indium gallium phosphide (In₃GaP₄) in P4̄m2, no. 115, -0.8% (001) biaxial strain / PBE+D3 / theoretical E_gap 0.7 eV [observed: In0.75Ga0.25P (P63mc): band gap = 1.6 eV (nanostructure, 10 K, photoluminescence assigned to band-to-band emission)]
ScTaGa2As2 in F222 / AM05 / electronic DOS in a window of about ±0.2 eV centered on the Fermi energy 0.397 states/eV per atom